First-principles data

Crystal	Space group	Case	Theory	Remark	Result	lab value
orthorhombic platinum titanium oxide PtTiO₄	Cmmm, No. 65	-	r2SCAN+U	-	bulk modulus 254 GPa	-
monoclinic GdLuO₄	Cm, No. 8	temperature: 300	r2SCAN	-	fractional four-phonon contribution to the inverse lifetime of heat-carrying phonons at room temperature from Boltzmann transport theory at the r2SCAN level 3.6 %; phonon MFP at 50% of cumulative κL at room temperature from the Boltzmann transport equation with r2SCAN 47.9 nm; r2SCAN gain in phonon thermal conductivity at room temperature with all elements monoisotopic 0.6 %	-
rhombohedral Cs₃AsTe₃	R3m, No. 160	temperature: 300	HSE06	-	κL,c (300 K, BTE, HSE06) 0.43 W/mK	-
triclinic NiCa₂SbO₆	P-1, No. 2	-	r2SCAN+U	-	atomic volume 11.4 A^3/atom	-
cubic Li-Au-Ga compound LiAuGa₂	Fm-3m, No. 225	-	r2SCAN, from the Fermi surface	-	mean plasma frequency 7.34 eV	-
orthorhombic lanthanum copper oxide LaCuO₃	Pnma, No. 62	-	r2SCAN+U	-	shear elastic modulus 44.8 GPa; Young's modulus 116 GPa	-
CaAu5	F-43m	-	r2SCAN	-	total magnetic moment per atom 0.00 μB per atom	-
monoclinic hafnium titanium tin oxide Hf₄TiSn₃O₁₆	P2, No. 3	-	MPB, on r2SCAN with the gap of HSE06	-	shortest wavelength with anomalous dispersion in a waveguide 573 nm	-
rhombohedral V₂Cu₆SeS₇	R3m, No. 160	-	HSE06	-	calculated Eg (with SOC) 1.94 eV	-
rhombohedral VOHF	R3m, No. 160	-	r2SCAN+rVV10	-	atomic volume 10.5 A^3/atom	-
rhombohedral barium tin bromide Ba₉Sn₅Br₁₆	R-3m, No. 166	-	r2SCAN	-	ρ_calc 4.64 g/cm3; formation energy ΔEcp relative to the most competing phases 30 meV atom⁻¹; E_coh 3.94 eV atom⁻¹; electronic DOS g(EF) 0.07 per eV per atom	-
YFeB2	Pnma	(112) surface	r2SCAN	-	surface energy σ 1.94 J/m2	-
tetragonal Ni-Cu-Be compound NiCu₃Be₄	I4/mmm, No. 139	(116) slab, spin polarization neglected	r2SCAN	-	surface energy σ 2.13 J/m2	-
rhombohedral MgZrB₂O₆	R-3, No. 148	(10-17) slab	r2SCAN	-	surface energy σ 0.94 J/m2	-
monoclinic calcium magnesium iridium oxide Ca₂MgIrO₆	P2₁/c, No. 14	-	r2SCAN	-	total magnetic moment per atom 0.00 μB per atom	-
hexagonal WCl₃ (tungsten(III) chloride)	P-62m, No. 189	-	HSE06+D3	-	calculated Eg 2.39 eV	-
monoclinic Sn₂BiPb₂PTe₄	Cm, No. 8	(010) slab	r2SCAN	-	surface energy σ 0.35 J/m2	-
rhombohedral hafnium telluride Hf₂Te₃	R-3, No. 148	(10-11) slab	r2SCAN+rVV10	-	surface energy σ 0.77 J/m2	-
cubic Ba₂NiWO₆ (barium nickel tungstate)	Fm-3m, No. 225	-	HSE06, on the structure from r2SCAN+U	-	electronic contribution to the dielectric constant 4.52	-
tetragonal Ti-Pt-Cd compound TiPt₅Cd₂	P4/mmm, No. 123	-	anisotropic Eliashberg theory in r2SCAN	-	anisotropic Eliashberg Tc (r2SCAN) 0.0 K	-
tetragonal Lu-Co compound Lu₅Co₃	P4/ncc, No. 130	-	r2SCAN	-	shear elastic modulus 22 GPa; Young's modulus 59 GPa	-
monoclinic Zr₂AlSc₂MgN₆	C2/m, No. 12	-	r2SCAN	-	atomic volume 11.0 A^3/atom	-
Li8InGa7Te16	P1	-	r2SCAN+rVV10	-	shear elastic modulus 14 GPa; Young's modulus 36 GPa	-
hexagonal yttrium cobalt boride YCo₄B	P6/mmm, No. 191	-	r2SCAN	the magnetic order is undecided	largest local moment 1.92 μB; μ_0M_s 0.71 T; absolute DOS spin polarization at EF 24 %	ordered moment = 1.6 μB (for Co, the larger of two different cobalt moments), saturation moment per atom = 0.442 μB (CeCo4B type, 4.2 K)